When orthorhombic FeLiMgO$_3$ (Imm2, no. 44) (-1.5% axial strain in the [001] direction) is calculated with LMBJ, the magnetic moment is 0.00 μB/atom.
When orthorhombic CoCu$_5$Pd$_3$Pt (Pmm2, no. 25) is calculated with DFT (PBEsol), the magnetic moment is 0.21 μB/atom.
We ran mTASK on ZnNbVO6 (Cm) and found that its calculated smallest direct gap is 3.264 eV.
When monoclinic Mo$_2$NbS$_3$SeTe$_2$ (Cm, no. 8) is calculated with HSE06+D3(BJ), the calculated band gap is 0.00 eV.
We ran TASK on trigonal CdGe$_2$S$_2$Te (P-3m1, no. 164) and found that its hole mass (harmonic mean over directions) is 0.876 m_e.
When tetragonal Co$_2$PtW (P4/mmm, no. 123) is calculated with rSCAN, the mean Fermi velocity is 2.204 10⁵ m/s.
We ran AM05 on hexagonal mercury telluride (P6$_3$/mmc, no. 194) (at a pressure of 4 GPa) and found that its volume is 31.2 Å³/atom. Experimentally, HgTe (F-43m) at ambient pressure has a volume of 33.85 Å³/atom (diffraction).
We ran HSE06 hybrid DFT on rhombohedral AlMoW$_6$ (R-3m, no. 166) and found that its bulk modulus is 293 GPa.